Simulation summary

NiSi in Pmmn (+2.4% biaxial strain in the (001) plane) was studied in PET-OMAD-S (machine-learned potential), where its volume equals 11.7 Å³/atom. When unstrained NiSi (Pnma) is measured, the volume is 12.09 Å³/atom (diffraction).
Mg3ZnO4 in Pm-3m was studied in PET-OMat-S (machine-learned potential), where its volume equals 9.8 Å³/atom.
Within PBEsol, SrB6 (strontium boride) in Pm-3m, No. 221 is found to have a volume of 10.4 Å³/atom.
TiNbO4 (titanium niobium oxide) in R-3m, No. 166 was studied in PBEsol, where its volume equals 9.7 Å³/atom.
Within MACE-MPA-0 (machine-learned potential), Cd2WMoO8 in P2 (-1.2% uniaxial strain along [001]) is found to have a volume of 13.2 Å³/atom.
NaCl-type barium monotelluride was studied in LDA, where its volume equals 41.1 Å³/atom. Measurements on it find a volume of 42.62 Å³/atom (diffraction).
Within PW91, fluorite-type nickel disilicide (at 6 GPa) is found to have a volume of 13.0 Å³/atom. As measured, NiSi2 (Fm-3m) at ambient pressure has a volume of 13.17 Å³/atom (diffraction).
Within PBEsol, ordered TiAl0.5Ga0.5O3 in R3, No. 146 (-1.5% biaxial strain in the (0001) plane) is found to have a volume of 9.7 Å³/atom.
La4O4SSe in P2/m, No. 10 (+3.6% biaxial strain in the (001) plane) was studied in PBEsol, where its volume equals 20.4 Å³/atom.
Within PET-MAD-S 1.6 (machine-learned potential), ordered Zn0.8Cd0.2Se0.2Te0.8 in P4mm, No. 99 is found to have a volume of 28.2 Å³/atom.
Within r2SCAN+rVV10, WVS4 (tungsten vanadium sulfide) in P-6m2, No. 187 is found to have a volume of 17.8 Å³/atom.
Within GFN1-xTB (tight binding), Al3InP4 in P-43m is found to have a volume of 22.6 Å³/atom.